* BePS4Y3 (space group P-43m, #215), Se_P defect, 1 in 4: DFT-PBE length of lattice vector a 5.885 Å, average bond length at the dopant site (10 nearest neighbors) 3.027 Å, change in average atomic volume 0.657 %
* layered Li2MnO3 (space group C2/m, #12): DFT-r2SCAN length of lattice vector a 4.908 Å, b-axis lattice constant 8.486 Å, lattice parameter c 4.997 Å; vs experiment: a = 4.926, b = 8.512, c = 5.022 Å (monoclinic layered, powder XRD, on the paper's own axes)
* ordered Ta0.5Nb0.5C (space group P4/mmm, #123), Cr_Nb defect, 1 in 8: DFT-PBEsol length of lattice vector a 3.132 Å, lattice parameter c 4.430 Å, average bond length at the dopant site (6 nearest neighbors) 2.164 Å, change in average atomic volume -1.111 %
* β-O7Si2Y2 (space group C2/m, #12): DFT-PBEsol length of lattice vector a 6.858 Å, b-axis lattice constant 8.965 Å, lattice parameter c 4.737 Å, ρ_calc 4.030 g/cm³, average nearest-neighbor distance ⟨dNN⟩ 1.745 Å, conventional unit cell angle β 101.8 deg; vs experiment: a = 6.873, b = 8.97, c = 4.718 Å (298 K, on the paper's own axes), density 4.05 g/cm³ (keiviite, monoclinic, thortveitite group)
* chalcopyrite CuGaSe2 (space group I-42d, #122), Ag_Cu defect, 1 in 8: DFT-PBE length of lattice vector a 5.729 Å, lattice parameter c 11.31 Å, average bond length at the dopant site (4 nearest neighbors) 2.605 Å, change in average atomic volume 1.599 %
* CdMgO3Zn (space group Cm, #8), Al_Zn defect, 1 in 6: DFT-PBEsol length of lattice vector a 11.09 Å, b-axis lattice constant 3.305 Å, lattice parameter c 4.731 Å, average bond length at the dopant site (4 nearest neighbors) 1.800 Å, change in average atomic volume -0.443 %
* AgAl5Ta2 (space group P4/mmm, #123), Ga_Al defect (next to 2 Ag, 6 Al and 4 Ta), 1 in 20: DFT-PBEsol length of lattice vector a 3.880 Å, lattice parameter c 8.575 Å, change in average atomic volume -0.063 %
* Ti2SiGe (space group P21/m): DFT-PBEsol length of lattice vector a 5.022 Å, b-axis lattice constant 3.633 Å, lattice parameter c 13.42 Å, ρ_calc 5.420 g/cm³, average nearest-neighbor distance ⟨dNN⟩ 2.500 Å, conventional unit cell angle β 100.4 deg
* Ga2AlNAs2 (space group Imm2), Bi substituting for As (next to 4 Ga), 1 in 10: DFT-PBE length of lattice vector a 3.747 Å, b-axis lattice constant 3.879 Å, lattice parameter c 15.82 Å, average bond length at the dopant site (4 nearest neighbors) 2.636 Å, change in average atomic volume 2.417 %
* N2TaW (space group Pmm2, #25), C_N defect (next to 4 Ta and 2 W), 1 in 16: DFT-PBEsol length of lattice vector a 2.858 Å, b-axis lattice constant 2.899 Å, lattice parameter c 5.011 Å, average bond length at the dopant site (6 nearest neighbors) 2.198 Å, change in average atomic volume 0.194 %
* Nb5Sb6Ta (space group Cm, #8), Si_Sb defect (site 1 of 6), 8.33% Si: DFT-r2SCAN length of lattice vector a 12.77 Å, b-axis lattice constant 3.688 Å, lattice parameter c 11.11 Å, average bond length at the dopant site (6 nearest neighbors) 2.647 Å, change in average atomic volume -1.712 %
* AgCuGa2Se4 (space group I-4, #82): DFT-r2SCAN length of lattice vector a 5.786 Å, lattice parameter c 11.15 Å
* Hf2N5Ti2Zr (space group Imm2, #44): DFT-r2SCAN length of lattice vector a 3.138 Å, b-axis lattice constant 4.440 Å, lattice parameter c 15.68 Å
* K3Cl2Br (space group P-3m1): DFT-PBE length of lattice vector a 5.468 Å, lattice parameter c 6.937 Å
* fluorite-type NiSi2: DFT-PBE length of lattice vector a 5.445 Å, ρ_calc 4.727 g/cm³, average nearest-neighbor distance ⟨dNN⟩ 2.358 Å, shortest interatomic distance d_min 2.358 Å; vs experiment: a = 5.406 Å (cubic Fm-3m, diffraction), density 4.859 g/cm³ (C1, X-ray)
* CuCo2S4 (space group I41/amd): DFT-PBEsol length of lattice vector a 6.597 Å, lattice parameter c 9.325 Å
* ordered In0.5Ga0.5Sb (space group Cm, #8), Cd_Ga defect (site 1 of 3), 16.7% Cd: DFT (LDA) length of lattice vector a 14.71 Å, b-axis lattice constant 4.405 Å, lattice parameter c 12.67 Å, average bond length at the dopant site (4 nearest neighbors) 2.743 Å, change in average atomic volume 0.732 %
* GeRb2S3 (space group C2/m, #12), Br_S defect (site 1 of 3), 5.56% Br: DFT-PBEsol length of lattice vector a 13.51 Å, b-axis lattice constant 6.824 Å, lattice parameter c 9.772 Å, mean distance between the dopant and the closest atom 2.818 Å, change in average atomic volume 1.476 %
* ordered Mg0.5Hg0.5S (space group R3m, #160): DFT-PBE length of lattice vector a 4.147 Å, lattice parameter c 20.10 Å
* CNNb2 (space group Imm2, #44): DFT-PBE length of lattice vector a 3.007 Å, b-axis lattice constant 5.735 Å, lattice parameter c 5.209 Å, ρ_calc 7.831 g/cm³, average nearest-neighbor distance ⟨dNN⟩ 2.233 Å, shortest interatomic distance d_min 2.230 Å
* GeSi2 (space group P-3m1, #164): DFT-PBE length of lattice vector a 3.940 Å, lattice parameter c 9.614 Å
* MoSeTe7W3 (space group Pm, #6): PBE+D3(BJ) length of lattice vector a 6.211 Å, b-axis lattice constant 3.452 Å, lattice parameter c 13.36 Å, ρ_calc 9.400 g/cm³, average nearest-neighbor distance ⟨dNN⟩ 2.710 Å, conventional unit cell angle β 92.24 deg
* W4Se7S (space group R3m): r2SCAN+D3(BJ) length of lattice vector a 6.568 Å, lattice parameter c 19.53 Å, ρ_calc 9.011 g/cm³, average nearest-neighbor distance ⟨dNN⟩ 2.487 Å, average interlayer spacing 6.511 Å
* C3PbSi2 (space group Imm2, #44), Ge_Si defect, 1 in 10: DFT-PBE length of lattice vector a 3.285 Å, b-axis lattice constant 9.938 Å, lattice parameter c 4.719 Å, average bond length at the dopant site (4 nearest neighbors) 2.002 Å, change in average atomic volume 1.046 %
* CoGe2Ni (space group Pmn2_1, #31): DFT-PBEsol length of lattice vector a 3.336 Å, b-axis lattice constant 5.274 Å, lattice parameter c 5.861 Å, ρ_calc 8.467 g/cm³, average nearest-neighbor distance ⟨dNN⟩ 2.312 Å, shortest interatomic distance d_min 2.301 Å
* GeN4Si2 (space group Pm, #6): DFT-PBE length of lattice vector a 7.803 Å, b-axis lattice constant 2.985 Å, lattice parameter c 7.813 Å, conventional unit cell angle β 119.8 deg
* AsN (space group Cmc2_1, #36): rev-vdW-DF2 length of lattice vector a 2.975 Å, b-axis lattice constant 10.15 Å, lattice parameter c 3.938 Å, ρ_calc 4.968 g/cm³, average nearest-neighbor distance ⟨dNN⟩ 1.912 Å, average interlayer spacing 5.074 Å
* ordered PtSi0.75Ge0.25 (space group Pm, #6), Bi_Si defect (site 3 of 3), under -3% of biaxial strain in the (001) plane (on the ordered crystal's own axes), 16.7% Bi: DFT-PBE length of lattice vector a 5.543 Å, b-axis lattice constant 3.539 Å, lattice parameter c 7.158 Å, average bond length at the dopant site (8 nearest neighbors) 3.019 Å, change in average atomic volume 14.21 %
* Al3N8Ta3 (space group R-3m, #166), P_N defect (next to 3 Al and 1 Ta), 1 in 16: DFT-PBE length of lattice vector a 6.097 Å, lattice parameter c 14.99 Å, average bond length at the dopant site (4 nearest neighbors) 2.315 Å, change in average atomic volume 4.017 %
* ordered Ge0.2Si0.8C (space group I-4m2, #119), Al_Ge defect, 1 in 5: DFT-PBE length of lattice vector a 3.133 Å, lattice parameter c 22.22 Å, average bond length at the dopant site (4 nearest neighbors) 1.995 Å, change in average atomic volume 0.043 %
* Sb2Se2Te (space group R3m, #160): rev-vdW-DF2 length of lattice vector a 4.145 Å, lattice parameter c 29.06 Å, ρ_calc 6.096 g/cm³, average nearest-neighbor distance ⟨dNN⟩ 2.931 Å, average interlayer spacing 9.685 Å; vs experiment: a = 4.112, c = 29.495 Å (diffraction)
* Pb3Y (space group Pm-3m, #221): DFT-PBE length of lattice vector a 4.899 Å, ρ_calc 10.04 g/cm³, average nearest-neighbor distance ⟨dNN⟩ 3.464 Å, shortest interatomic distance d_min 3.464 Å; vs experiment: a = 4.813 Å (experimental value quoted from Havinga et al. 1970)